First-principles data

Compound  Space group  Case  Method  Remark  Maximum zone-center phonon frequency (no LO-TO splitting) [cm⁻¹]  lab value
orthorhombic Cd2HgMg2Te5  Imm2, no. 44  +0.8% biaxial strain in the (100) plane  r2SCAN  without LO-TO splitting  248  -
monoclinic AsBi3S3Te3  Pm, no. 6  on the lattice of Bi3SbS3Te3  PET-OMat-S+D3(BJ) (machine-learned potential)  without LO-TO splitting  233  -
rhombohedral magnesium metasilicate  R32, no. 155  -  rigid-ion Morse (force field)  without LO-TO splitting  914  MgSiO3 (R-3): highest zone-centre phonon = 802 cm⁻¹ (powder, 293 K, Raman spectroscopy)
WAlO4  Cmmm  -3% uniaxial strain along [001]  r2SCAN  without LO-TO splitting  899  -
TaMnRh2  P4/mmm  -  r2SCAN  doubtful: it relaxed to a cell whose proportions differ from the given one's by over 8%; without LO-TO splitting  251  -
tetragonal PdSb3Zr2  P-4m2, no. 115  +1.5% biaxial strain in the (001) plane  PBEsol  without LO-TO splitting  193  -
hexagonal cesium orthoborate  P6_3/m, no. 176  -  MACE-MPA-0+D3(BJ) (machine-learned potential)  without LO-TO splitting  1118  -
monoclinic Mg2Pb3Se3Te3Zn  Cm, no. 8  on the lattice of Mg2ZnCd3Se3Te3  HSE06  without LO-TO splitting  179  -
orthorhombic AlAs3Ga3P  Amm2, no. 38  +1.5% biaxial strain in the (001) plane  r2SCAN  without LO-TO splitting  371  -
BC8 elemental silicon  -  -  spline MEAM (force field)  without LO-TO splitting  575  Si (diamond cubic, Fd-3m): highest zone-centre phonon = 520 cm⁻¹ (single crystal, micro-Raman)
Zn2Al2Se3Te2  P-3m1  -  r2SCAN+D3(BJ)  without LO-TO splitting  468  -
orthorhombic Ag5Co  Cmmm, no. 65  on the lattice of PtAg5  r2SCAN  without LO-TO splitting  168  -
rhombohedral Al4CuO8Sc  R3m, no. 160  -  HSEsol  without LO-TO splitting  780  -
rhombohedral BIn4PSb4  R3m, no. 160  -  r2SCAN  without LO-TO splitting  523  -
CuI  Cmme  -  HSE06+D3(BJ)  without LO-TO splitting  259  CuI (F-43m): highest zone-centre phonon = 126 cm⁻¹ (300 K, inelastic neutron scattering)
Zr2Ge  I4/mcm  -  MACE-MPA-0 (machine-learned potential)  without LO-TO splitting  204  -
tetragonal titanium monoaluminide  P4/mmm, no. 123  on the lattice of MnAl  HSE06  without LO-TO splitting  358  -
tetragonal Co4Ga6NiPt  I4/mmm, no. 139  at 10 GPa  PBEsol  without LO-TO splitting  313  -
tetragonal vanadium diantimonide  I4/mcm, no. 140  -1% biaxial strain in the (110) plane  r2SCAN  without LO-TO splitting  252  -
tetragonal PdTa4  I4/mmm, no. 139  -  EAM (force field)  without LO-TO splitting  154  -
Ca2InSbO6  C2/m  +1.6% biaxial strain in the (100) plane, other dimensions held  PBEsol  without LO-TO splitting  676  -
orthorhombic BeS2Zn  Pmc2_1, no. 26  -  SG4  without LO-TO splitting  588  -
Mg2Y2HgAu3  I4mm  -  r2SCAN  without LO-TO splitting  221  -
monoclinic BrCl2Cs4H  P2/m, no. 10  -  r2SCAN+D4  without LO-TO splitting  431  -
trigonal At3CsRb2  P-3m1, no. 164  -  LDA  without LO-TO splitting  90  -
full-Heusler Fe2GeTi  Fm-3m, no. 225  on the lattice of TiFe2Si  PET-OMat-S (machine-learned potential)  without LO-TO splitting  311  -
C  R-3m  +3.6% uniaxial strain along [0001], other dimensions held  rVV10  doubtful: the k-mesh, or the interpolation on it, may be too coarse; without LO-TO splitting  1551  unstrained C (diamond, Fd-3m): highest zone-centre phonon = 1332 cm⁻¹ (single crystal, Raman)
trigonal AlPPb  P3m1, no. 156  -  PET-MAD-S 1.6 (machine-learned potential)  without LO-TO splitting  456  -
antiperovskite HLi3Te  -  -  r2SCAN  without LO-TO splitting  738  -
Ca2AgIn  Fm-3m  -  LDA  without LO-TO splitting  204  -
TlSe3Cl  R3m  -  LDA  without LO-TO splitting  294  -
InAlAsSb  Pmm2  +2.4% uniaxial strain along [010]  r2SCAN  without LO-TO splitting  333  -